Within LDA, Cu2ZnPbS2Se2 [Fmm2] is found to have a mean atomic volume of 22 Å³ per atom. GeBi6Te10 [R-3m] (-3.6% biaxial strain in the (0001) plane) was studied in rev-vdW-DF2, where its mean atomic volume equals 33 Å³ per atom. Cs2MgSnP2 [P-4m2] was studied in PET-OMat-S (machine-learned potential), where its mean atomic volume equals 46 Å³ per atom. W4Ru3Co [I4/mmm] was studied in GGA-PBEsol, where its mean atomic volume equals 14 Å³ per atom. CoPt7 [Fm-3m] was studied in MS0 (remark: doubtful: the cell isn't fully relaxed), where its mean atomic volume equals 14 Å³ per atom. anti-CdCl2-type cesium monoxide was studied in PET-OMat-S (machine-learned potential), where its mean atomic volume equals 36 Å³ per atom. When Cs2O (R-3m) is measured, the volume is 33.10 Å³/atom (diffraction). CoPt3 [Pm-3m] (spins parallel) was studied in MS0, where its mean atomic volume equals 14 Å³ per atom. Measurements on CoPt3 (Pm-3m) find a volume of 14.06 Å³/atom (diffraction). Within rVV10, C5H4O3 [P21/c] (under 6 GPa) is found to have a mean atomic volume of 8 Å³ per atom. Measurements on C5H4O3 (P21/c) at ambient pressure find a volume of 10.32 Å³/atom (293 K, diffraction). Within r2SCAN+D3(BJ), β-indium monoselenide (-1% strain applied along the [0001] axis) is found to have a mean atomic volume of 29 Å³ per atom. Within rMS-RPBEl, TiNb2 [P63/mmc] is found to have a mean atomic volume of 18 Å³ per atom. Within r²SCAN, WInO4 [P-3m1] is found to have a mean atomic volume of 18 Å³ per atom. BaIrIn2 [Cmcm] (at 1 GPa) was studied in r²SCAN, where its mean atomic volume equals 26 Å³ per atom. Experiment gives BaIrIn2 (Cmcm) at ambient pressure a volume of 25.71 Å³/atom (diffraction). Within r2SCAN+D3(BJ), 1T-TiSe2 [P-3m1] (at 4 GPa, started as octahedral (1T)) is found to have a mean atomic volume of 20 Å³ per atom. In experiments on TiSe2 (P-3m1) at ambient pressure, the volume is 21.80 Å³/atom (diffraction). Within vdW-DF-C09, LaAuGa2Al4 [P4/mmm] is found to have a mean atomic volume of 19 Å³ per atom. cubic double perovskite Ba2UZnO6 (biaxially strained by +1.5% in the (001) plane) was studied in PBEsol+SOC, where its mean atomic volume equals 15 Å³ per atom. TaNb3As2P2 [Cm] (biaxially strained by +2.25% in the (001) plane) was studied in r2SCAN+rVV10, where its mean atomic volume equals 17 Å³ per atom. ScCrO4 [I41/amd] (spins alternating (001) planes) was studied in GGA-PBEsol, where its mean atomic volume equals 11 Å³ per atom. Y3RhAgPdGa3 [P-6] (+0.75% uniaxial strain along [11-20]) was studied in HSE, where its mean atomic volume equals 20 Å³ per atom. Within MACE-MPA-0 (machine-learned potential), MgLa2CrO6 [R-3] (biaxially strained by -1.6% in the (0001) plane) is found to have a mean atomic volume of 12 Å³ per atom. Gd2MnIr4As3 [P-4m2] was studied in GGA-PBEsol, where its mean atomic volume equals 17 Å³ per atom. Sr8RuPtO12 [R-3] was studied in GGA-PBEsol, where its mean atomic volume equals 15 Å³ per atom. Within HSE, W3Sn [Pm-3n] is found to have a mean atomic volume of 17 Å³ per atom. InSnO3 [P-31m] (-0.8% biaxial strain in the (0001) plane) was studied in r2SCAN+rVV10, where its mean atomic volume equals 17 Å³ per atom. Within HSE, Be3HgTe4 [P-43m] is found to have a mean atomic volume of 25 Å³ per atom.